First-principles data

Q: What does r2SCAN+D3(BJ) give for the point defect V$_\text{Al}^{×}$ in LaYGa$_2$Al$_2$ [P$\bar{3}$m1, trigonal] (24-atom simulation cell, with respect to the elemental phases)?
A: The formation energy is 1.80 eV.

Q: What does r2SCAN give for a (100)-oriented surface of Pd$_2$In [Pnma, orthorhombic] (5.6 Å slab) (remark: doubtful)?
A: The mean density of states in a window of roughly ±0.2 eV centred on E$_F$ is 0.531 states/eV per atom.

Q: What does r2SCAN+rVV10 give for Ba$_3$Ta$_2$CrO$_9$ [P$\bar{3}$m1, trigonal]?
A: The calculated energy gap is 0.00 eV.

Q: What does LDA give for the (11-20) surface of InAl4AsSb4 [R3m] (6.5 Å film)?
A: The calculated energy gap is 0.24 eV.

Task: estimate the PBEsol result for a (010)-cut slab of TiCoNi$_2$Al$_2$ (around 12 Å in thickness, indices relative to the ordered structure's axes).
Answer: work function φ 4.88 eV

Task: estimate the HSE06 result for a (110)-oriented surface of Zr$_2$Ni$_2$In [Cmmm, orthorhombic] (3.8 Å slab) (remark: doubtful: it includes the strain energy of another functional's geometry).
Answer: surface energy σ 1.95 J m-2

Task: estimate the MVS result for the point defect H$_\text{i}^{×}$ in In$_5$Sn$_2$ [C2/m, monoclinic] (28-atom host supercell).
Answer: mean density of states in a window of roughly ±0.4 eV centred on E$_F$ 0.454 states/eV per atom

Q: What does PBEsol+DMFT give for Sc$_2$Mo$_2$C$_3$ [C2/m, monoclinic]?
A: The max. long-lived d moment (PM state) is 0.061 μB, the maximum short-time (τ = 0) d-shell moment is 1.728 μB and the quasi-particle mass in units of the bare band mass is 1.062.

Q: What does PBEsol give for the point defect Se$_\text{P}$ (site 2 of 6) in WMo$_3$P$_6$As$_2$ [Cm, monoclinic] (1 out of 18)?
A: The mean density of states in a window of roughly ±0.4 eV centred on E$_F$ is 0.198 states/eV per atom.

Q: What does HSE06 give for a (100)-oriented surface of LaRu$_2$Si$_2$N [I4/mmm, tetragonal] (10.2 Å slab)?
A: The mean density of states in a window of roughly ±0.2 eV centred on E$_F$ is 0.273 states/eV per atom.

Q: What does PET-OMat-S (machine-learned potential) give for a (101)-oriented surface of Nb$_5$AlSn$_2$ [I4/mcm, tetragonal] (4.6 Å slab)?
A: The surface energy σ is 1.59 J m-2.

Q: What does LDA give for a (110)-oriented surface of Mn$_3$Co$_5$Ni$_2$ [P4/mmm, tetragonal] (5.2 Å slab) (remark: not the ground state)?
A: The net magnetic moment μ is 1.99 Bohr magnetons per atom.

Q: What does PET-OMat-S (machine-learned potential) give for Ni$_8$Zn$_5$HgGe$_2$ [Cmmm, orthorhombic]?
A: The Hill shear modulus is 29.47 GPa, the E$_{VRH}$ is 82.71 GPa, the highest Γ-point phonon frequency of the simulation cell is 247.7 1/cm, the Poisson's ratio (Hill) is 0.404, the longitudinal wave velocity of the polycrystalline aggregate is 4.408 km s⁻¹ and the polycrystalline transverse sound velocity is 1.773 km s⁻¹.

Q: What does r2SCAN give for a (100)-oriented surface of Y$_2$Sb [P4/nmm, tetragonal] (11.0 Å slab)?
A: The avg. NN distance r$_{NN}$ is 3.146 Å, the vertical distance between the film's topmost and bottommost nuclei is 9.522 Å and the minimum distance between any two atoms is 3.093 Å.

Q: What does r2SCAN give for the point defect V$_\text{Ti}^{×}$ in Ti$_2$NbCN$_2$ [I4/mmm, tetragonal] (30-atom host supercell)?
A: The average displacement of first-nearest-neighbor atoms away from the defect site is 0.092 Å and the maximum host-atom displacement Δr$_{max}$ is 0.158 Å.

Task: estimate the PBEsol result for CaIrO$_3$ [Cmcm, orthorhombic] (remark: doubtful: two programs disagree under PBEsol).
Answer: reflectance (589 nm) 19.51 % and k at 193 nm 1.331

Task: estimate the PBEsol+DMFT result for Sc2ZrTaNi8Ga4 [Imm2].
Answer: calculated energy gap 0.00 eV

Q: What does LDA give for the point defect Cu$_\text{i}^{×}$ in AgTlS [Pnma, orthorhombic] (24-atom simulation cell, with respect to the elemental phases) (remark: doubtful: it includes the strain energy of another functional's geometry)?
A: The formation energy is 0.61 eV.

Task: estimate the optPBE-vdW result for the point defect Ag$_\text{Po}$ in PoSe$_3$ [Im$\bar{3}$m, cubic] (1 out of 16) (remark: doubtful: the k-mesh, or the interpolation on it, may be too coarse).
Answer: ΔE$_{sub}$ -0.75 eV

Q: What does MACE-MPA-0 (machine-learned potential) give for the point defect Al$_\text{Si}$ in Sc$_4$SiAsS$_2$ [P2/m, monoclinic] (1 out of 4)?
A: The ΔE$_{sub}$ is 1.53 eV.

Task: estimate the HISS result for the point defect Zn$_\text{As}$ in LaPtAs [P6$_3$/mmc, hexagonal] (1 out of 12).
Answer: mean density of states in a window of roughly ±0.4 eV centred on E$_F$ 0.217 states/eV per atom

Task: estimate the HSE06 result for La substituting for Ti in rock-salt TiN [Fm-3m] (1 in 27).
Answer: ΔE$_{sub}$ 4.71 eV

Q: What does r2SCAN give for Mn substituting for V in corundum-type V2O3 [R-3c] (6.25% Mn)?
A: The mean density of states in a window of roughly ±0.4 eV centred on E$_F$ is 0.451 states/eV per atom, the spin polarization P close to the Fermi level is 99.30 %, the total magnetic moment per cell is 34 μB and the maximum atom-resolved spin moment is 4.039 μB.

Task: estimate the LDA result for a sheet of CaC12 [P6/mmm] (3 layers).
Answer: mean density of states in a window of roughly ±0.2 eV centred on E$_F$ 0.191 states/eV per atom

Task: estimate the r2SCAN result for the point defect Hg$_\text{Ti}^{×}$ in TiHg$_2$Cd [P4/mmm, tetragonal] (32-atom simulation cell, with respect to the elemental phases).
Answer: formation energy 0.80 eV

Task: estimate the HSE06 result for the point defect Si$_\text{Ge}^{×}$ (next to 2 Ge and 2 Si) in Ge$_5$Si$_9$C$_2$ [Pm, monoclinic] (32-atom host supercell).
Answer: calculated energy gap between occupied and unoccupied states 0.102 eV

Task: estimate the HSE06 result for Ca$_4$Bi$_6$O$_{13}$ [Pm, monoclinic].
Answer: calculated largest E$_g$ near the Fermi energy 2.970 eV and calculated energy gap between occupied and unoccupied states 2.970 eV
When Ca4Bi6O13 (Amm2) is measured, the band gap is 2.82 eV (powder, diffuse reflectance).

Task: estimate the LDA result for a (010)-cut slab of Mg$_5$Rh$_6$Bi (thickness ≈ 13 Å, indexed as {110} in the underlying cubic cell).
Answer: work function φ 4.49 eV

Task: estimate the r2SCAN+SOC result for the point defect Ir$_\text{Rh}$ in NbRhPtPd [I$\bar{4}$m2, tetragonal] (x_Ir = 20%).
Answer: mean density of states in a window of roughly ±0.4 eV centred on E$_F$ 0.629 states/eV per atom

Task: estimate the r2SCAN+D4 result for a (11$\bar{2}$0)-oriented surface of Cd$_2$Zn$_3$S$_2$Se$_3$ [R3m, rhombohedral] (4.0 Å slab).
Answer: VBM depth below vacuum 6.12 eV

Q: What does PBEsol+U+SOC give for a (10$\bar{1}$0)-cut slab of GdPdSb (~8 Å thick)?
A: The mean density of states in a window of roughly ±0.2 eV centred on E$_F$ is 0.302 states/eV per atom, the maximum atom-resolved spin moment is 6.888 μB and the highest atom-resolved orbital moment m$_L$ in absolute value is 0.006 μB.

Task: estimate the PBEsol result for CaLa5S8 [I-4].
Answer: a 8.579 Å and cell parameter along the c axis 8.612 Å